{"formula": "platinum cobalt nickel silicide (PtCoNi2Si4)", "sg": "Pm, #6", "xc": "revPBE", "near-Fermi-level density of states (DOS, window half-width ≈ 0.2 eV) [states/eV per atom]": 0.317}
{"formula": "LiAlPI", "sg": "R3m, #160", "xc": "DFT-LDA", "remark": "doubtful", "near-Fermi-level density of states (DOS, window half-width ≈ 0.2 eV) [states/eV per atom]": 0.150}
{"formula": "C49 TiSi2", "xc": "r2SCAN meta-GGA", "near-Fermi-level density of states (DOS, window half-width ≈ 0.2 eV) [states/eV per atom]": 0.248}
{"formula": "TaNbS2Te2", "sg": "P-6m2", "case": "-1.5% biaxial strain in the (0001) plane", "xc": "DFT-LDA", "near-Fermi-level density of states (DOS, window half-width ≈ 0.2 eV) [states/eV per atom]": 0.915}
{"formula": "tungsten tin silicide (WSnSi)", "sg": "Cmcm, #63", "xc": "DFT-LDA", "remark": "doubtful", "near-Fermi-level density of states (DOS, window half-width ≈ 0.2 eV) [states/eV per atom]": 0.147}
{"formula": "AuAgSn intermetallic", "sg": "R3m, #160", "xc": "DFT (PBE)", "near-Fermi-level density of states (DOS, window half-width ≈ 0.2 eV) [states/eV per atom]": 0.359}
{"formula": "lanthanum yttrium titanium oxide (LaYTi2O6)", "sg": "P4/mmm, #123", "xc": "DFT-LDA", "near-Fermi-level density of states (DOS, window half-width ≈ 0.2 eV) [states/eV per atom]": 0.365}
{"formula": "L10 CoNi", "case": "pressurized to 15 GPa", "xc": "rev-vdW-DF2", "near-Fermi-level density of states (DOS, window half-width ≈ 0.2 eV) [states/eV per atom]": 1.061, "average electron speed at the Fermi level [10⁵ m/s]": 3.457, "spin polarisation of the electronic states near the Fermi level [%]": -71.86, "largest atomic spin magnetic moment [μ_B]": 1.582, "experiment": "CoNi (alloy, Fm-3m) at ambient pressure: ordered moment 1.8 μB (for Co, neutron diffuse scattering)"}